Crystal & Space group & System & Method & Remark & Result & lab value \\
\hline
CdIn$_2$SiO$_6$ & P$\bar{6}$m2 & - & MACE-MPA-0 (machine-learned potential) & - & lowest ω$_{opt}$(Γ) (< 0 if imaginary) -174.2 cm-1 & - \\
cubic STO & Pm$\bar{3}$m & under biaxial strain of +1.5% in the (001) plane & PBEsol & - & lowest ω$_{opt}$(Γ) (< 0 if imaginary) -163.6 cm-1 & - \\
GaBAsSb & Pmm2 & - & PET-OMat-S (machine-learned potential) & - & lowest ω$_{opt}$(Γ) (< 0 if imaginary) 86.58 cm-1 & - \\
rutile MgF2 & P42/mnm & - & revPBE & - & lowest ω$_{opt}$(Γ) (< 0 if imaginary) 84.73 cm-1 & - \\
cubic perovskite CaMoO$_3$ & Pm$\bar{3}$m & under 3 GPa & PBEsol & - & lowest ω$_{opt}$(Γ) (< 0 if imaginary) 27.32 cm-1 & - \\
Sc$_4$AlBN$_6$ & P3m1 & - & PET-MAD-S 1.6 (machine-learned potential) & - & lowest ω$_{opt}$(Γ) (< 0 if imaginary) -287.7 cm-1 & - \\
SnSiGe$_2$ & P$\bar{4}$m2 & uniaxially strained by +2.4% along [001] & GFN1-xTB (tight binding) & - & lowest ω$_{opt}$(Γ) (< 0 if imaginary) 29.90 cm-1 & - \\
Ga3P2As & P3m1 & +0.75% uniaxial strain along [0001] & GFN1-xTB (tight binding) & - & lowest ω$_{opt}$(Γ) (< 0 if imaginary) 54.65 cm-1 & - \\
bütschliite K$_2$CaC$_2$O$_6$ & - & uniaxially strained by +1.5% along [1$\bar{1}$00] & PBEsol & - & lowest ω$_{opt}$(Γ) (< 0 if imaginary) 58.01 cm-1; ⟨ε$_∞$⟩ 2.610; long-wavelength refractive index n$_∞$ averaged over polarisation directions 1.615 & unstrained K2CaC2O6 (R-3m): refractive index = 1.453 (at 589 nm, along c) \\
silver sulphide & Cmcm & - & MACE-MPA-0 (machine-learned potential) & doubtful: it relaxed to a cell whose proportions differ from the given one's by over 8% & lowest ω$_{opt}$(Γ) (< 0 if imaginary) 42.55 cm-1 & - \\
Mo$_2$SiGe$_3$ & Pm & - & PET-OMat-S (machine-learned potential) & - & lowest ω$_{opt}$(Γ) (< 0 if imaginary) 103.2 cm-1 & - \\
Sn$_2$Pb$_4$Se$_3$Te$_3$ & Cm & - & MACE-MPA-0 (machine-learned potential) & - & lowest ω$_{opt}$(Γ) (< 0 if imaginary) 33.86 cm-1 & - \\
SiGe & R$\bar{3}$m & +3% [11$\bar{2}$0] uniaxial strain, lateral dimensions fixed & Tersoff (force field) & - & lowest ω$_{opt}$(Γ) (< 0 if imaginary) 138.3 cm-1 & - \\
Ga2PAs & Pmn21 & - & GFN1-xTB (tight binding) & - & lowest ω$_{opt}$(Γ) (< 0 if imaginary) 62.16 cm-1 & - \\
NiAs-type nickel(II) telluride & - & under biaxial strain of +0.5% in the (0001) plane & PBEsol & - & lowest ω$_{opt}$(Γ) (< 0 if imaginary) 94.26 cm-1 & - \\
Cs$_3$RbPt$_2$Cl$_{12}$ & P$\bar{4}$m2 & shear strain of +4.5% between the [001] and [100] directions & PBE & - & lowest ω$_{opt}$(Γ) (< 0 if imaginary) 29.66 cm-1; ⟨ε$_∞$⟩ 2.947; long-wavelength refractive index n$_∞$ averaged over polarisation directions 1.717 & - \\